Compound  Symmetry  System  Functional  V/N [Å³ per atom]  lab value
ZrCl₄  I-42m, no. 121  under 8 GPa pressure  SevenNet-l3i5+D3(BJ) (machine-learned potential)  22.7  ZrCl4 (P2/c) at ambient pressure: volume = 27.82 Å³/atom (diffraction)
Cs₂RbTlCl₄  I4/mmm, no. 139  -  PBEsol+D3(BJ)  35.7  -
Ge2Si  P-3m1  -1.5% biaxial strain in the (0001) plane  r2SCAN  21.3  -
IrPt₂Ag  Pmmm, no. 47  -  HSE06  15.3  -
C₃Ge₂Si  Imm2, no. 44  -  GFN1-xTB (tight binding)  12.4  -
CaLaAu₄  Imm2, no. 44  -  r²SCAN+SOC  23.0  -
Ir₅Pt₃  P4/mmm, no. 123  under 7.5 GPa pressure  r2SCAN  14.3  -
Ni₂PdSi₂  P4/mbm, no. 127  -  r2SCAN  11.9  -
Nb₇Au  P4/mmm, no. 123  -  r2SCAN  17.9  -
ordered RuAl₂.₂₅In₀.₇₅  P2/m, no. 10  -  PBEsol  18.1  -
Ag₂HgI₄  I-42m, no. 121  -  BEEF-vdW  41.9  Ag2HgI4 (I-4): volume = 36.01 Å³/atom (diffraction)
Ta₂NbPt₃Al₆  Cmmm, no. 65  -  PBEsol  15.3  -
Al₄BSb₅  Imm2, no. 44  -  r²SCAN+rVV10  26.7  -
Cu₃Ge  I4/mmm, no. 139  -  PET-OMat-S (machine-learned potential)  12.8  -
Ag2Ga2SeSTe2  C2  -  PBEsol  25.8  -
CuGe2As3  Imm2  -  r2SCAN  22.0  -
Sr₂MgGa₇  C222, no. 21  -  HSE12s  21.8  -
ZrS₂  R-3m, no. 166  under 0.5 GPa pressure  r²SCAN+D3(BJ)  22.9  -
InGa₂AlP₄  Pm, no. 6  -  PBEsol  21.5  -
In4GaP3As2  R3m  -  PBEsol  25.4  -
Bi2Pt  Fm-3m  -  optB88-vdW  27.6  Bi2Pt (Pa-3): volume = 25.08 Å³/atom (diffraction)
Sr₂Mn₂OTe₂F₂  I4/mmm, no. 139  -1% uniaxial deformation along [110]  PBEsol  19.1  -
MgAg₂SnSSe₃  Cm, no. 8  -  PBEsol  25.8  -
Zr₂VS₂Se₄  P3m1, no. 156  -  rVV10  23.3  -
Ti₃CuB₄  Pmmm, no. 47  -  PET-OMAD-S (machine-learned potential)  9.7  -
fluorite-type SrF₂  -  -  PBEsol  15.9  volume = 16.26 Å³/atom (diffraction)
K₂Rb₂SeTe  R3m, no. 160  -  PBEsol  43.2  -
Al₇PAs₄Sb₂  R3m, no. 160  -  r2SCAN  24.3  -
Rh₃Sn  I4/mmm, no. 139  -  PBEsol  14.9  -
ordered GaAs₀.₅Sb₀.₅  Cm, no. 8  -  PBEsol  25.5  -
LiNbO3-type ZnTiO₃  R3c, no. 161  (0001) in-plane biaxial strain of +1.5%  LDA  10.1  -
Ta₃Tl  P4/mmm, no. 123  -  PBEsol  18.6  -